NaNO2 (Imm2) | RPBE | bulk elastic modulus 19 GPa; vs measured: bulk modulus = 21.9 GPa (single crystal, X-ray diffraction in a diamond anvil cell)
Ca3Ga3TaSi2O14 (P321) | DFT (LDA) | bulk elastic modulus 119 GPa
hexagonal MnHoO<sub>3</sub> (P6<sub>3</sub>cm, hexagonal) | DFT-r2SCAN | bulk elastic modulus 174 GPa
hübnerite (MnWO₄) | BLYP, Reuss's bound, as under hydrostatic pressure | bulk elastic modulus 105 GPa; vs measured: bulk modulus = 131 GPa (single crystal, high-pressure single-crystal diffraction of Macavei and Schulz)
tetragonal Be<sub>12</sub>Ti | revPBE | bulk elastic modulus 122 GPa; vs measured: bulk modulus = 123 GPa
CsCl-type CsI | optB88-vdW | bulk elastic modulus 14 GPa; vs measured: bulk modulus = 13 GPa (cubic, 293 K, polycrystalline average calculated from single-crystal elastic data)
Al (Fm-3m, cubic) | revPBE+D3 | bulk elastic modulus 95 GPa; vs measured: bulk modulus = 77 GPa (fcc)
Bi<sub>2</sub>PbS<sub>4</sub> (Pnma, orthorhombic) | vdW-DF-cx | bulk elastic modulus 57 GPa; vs measured: bulk modulus = 43.9 GPa (galenobismutite, single crystal, single-crystal X-ray diffraction)